At the r²SCAN+rVV10 level, ordered SbTe0.5Se2.5 (Cmcm, orthorhombic) shows an enthalpy of formation of -0.06 eV atom⁻¹.
At the an optimally tuned hybrid (PBE-based, with a spin-orbit correction) level, BaAg2SnS4 (I222, orthorhombic) shows a calculated Eg,dir − Eg,fund (OT hybrid functional) of 0.56 eV.
At the r2SCAN meta-GGA level, the Cl interstitial (Cl_i) in Ti5VC6 (C2/m, monoclinic) (remark: with one C atom pushed out of its site) shows a ΔV on adding one Cl atom of 18.2 Å3.
At the r2SCAN meta-GGA level, Pt7Sn8OsS8 (P1, triclinic) shows a bulk modulus B of 123 GPa.
At the r2SCAN meta-GGA level, the (010) surface of NbWB (Cmcm) shows a workfunction of 5.06 eV.
At the HSE06 hybrid DFT level, rock-salt MgSe (Fm-3m) shows a calculated bandgap energy of 2.65 eV. In the lab, MgSe (zinc blende, F-43m) shows a band gap of 4.05 eV (300 K).
At the r²SCAN, harmonic level, Ag2InTe3 (Cc, monoclinic) shows a lowest Γ-point optical phonon frequency (r2SCAN, negative if imaginary) of 28 cm^-1, a highest Γ-point phonon frequency without LO-TO splitting (r2SCAN) of 168 cm^-1, a r2SCAN minimum phonon frequency ω_min over cell-doubling modes (< 0 if imaginary) of 21 cm^-1, a most negative vibrational frequency with the r2SCAN meta-GGA (0 if all frequencies are real) of 0 cm^-1, a maximum phonon energy ħω_max (r²SCAN) of 169 cm^-1 and a mean vibrational frequency from the r²SCAN functional of 98 cm^-1.
According to r2SCAN meta-GGA, a (100)-oriented surface of Ag2CdSiS4 (Pc, monoclinic) has an E_surf of 0.41 J/m2.
According to r²SCAN+rVV10, a (01-15)-oriented surface of InSbSe (P-3m1, trigonal) has an E_surf of 0.50 J/m2.
According to a hybrid's calculation of manganese's light (HSE06 ΔSCF on r²SCAN+U's structure, scaled to measurement), magnesium oxide has a Mn²⁺ emission energy of 1.623 eV.
At the r2SCAN meta-GGA level, a (021)-oriented surface of Sr7MgTa16O48 (Cm, monoclinic) shows an E_surf of 1.25 J/m2.
At the r2SCAN meta-GGA level, a (21-31)-oriented surface of CaCu3Al2 (P6/mmm, hexagonal) shows an E_surf of 1.31 J/m2.
At the r²SCAN, against HSE06's band edges level, Ga on the Zr site (GaZr) in ZrTaN3 (Pnma, orthorhombic) shows a donor transition level below the conduction band minimum of 0.27 eV, an acceptor charge transition level referenced to the VBM of 0.20 eV and a distance of the deepest charge transition level from the closer band edge of 0.20 eV.
According to r2SCAN meta-GGA, Rh3CuAl2 (P4/mmm, tetragonal) (remark: +1.24 eV and +1.63 eV on other faces) has a r2SCAN-calculated ΔΔE_ads(H − S) of 2.13 eV.
At the r2SCAN meta-GGA level, a (10-10)-oriented surface of Ta3V7Si6 (P-62m, hexagonal) shows a workfunction of 4.83 eV.
At the HSE06, as a correction to r²SCAN+rVV10 level, the (110) surface of ZnSiAsP (I212121) shows a HSE06 ionisation potential (IP) for the lowest-energy facet of 5.64 eV and an electron affinity (EA) from the HSE06 hybrid functional of 3.85 eV.